Calculated properties

compound; symmetry; system; method; remark; volume [Å³ per atom]; experiment
PbYGaO4; I4mm; -; DFT (PBE); -; 13.7; -
Co3PdB2; Fmm2; -1.5% uniaxial strain along [001]; PET-OMat-S (machine-learned potential); -; 9.5; -
Mn2AuZn; P4/mmm; +1% uniaxial strain along [110]; SevenNet-l3i5 (machine-learned potential); doubtful: it relaxed to a cell whose proportions differ from the given one's by over 8%; 15.8; -
Ru2Cu; I4/mcm; -; DFT (PBEsol); -; 13.0; -
Nb2MnCoSb2; R3m; -3% uniaxial strain along [11-20]; DFT (PBE); -; 17.6; -
AlGa2P3; Cc; -; GFN1-xTB (tight binding); -; 22.1; -
pyrite TiO2; -; at 8 GPa; DFT (PBE); -; 9.5; TiO2 (P42/mnm) at ambient pressure: volume = 10.41 Å³/atom (diffraction)
2H-BaMnO3; P63/mmc; spins alternating (0001) planes; DFT (PBE); -; 14.0; BaMnO3 (P63/mmc): volume = 13.54 Å³/atom (diffraction)
Sc2AlGaO6; Cm; at 8 GPa; DFT (PBEsol); -; 10.4; -
Ca2TiCrO6; P4/mmm; at 4 GPa; PET-OMat-S (machine-learned potential); -; 11.2; -
CsCl-type HfOs; -; -; DFT (PBE); -; 17.4; volume = 16.99 Å³/atom (diffraction)
Li2CoNiO4; I-4m2; -; MACE-MPA-0 (machine-learned potential); -; 9.0; -
TaNbCN; R3m; -1% biaxial strain in the (10-10) plane; DFT (PBEsol); -; 10.7; -
NaGeNO; Pca21; -; DFT (PBEsol); -; 13.2; -
Sc4GeAlC2; P-6m2; -; DFT (PBE); -; 17.2; -
PbLa2TiO6; R-3; -; DFT (PBE); -; 15.4; -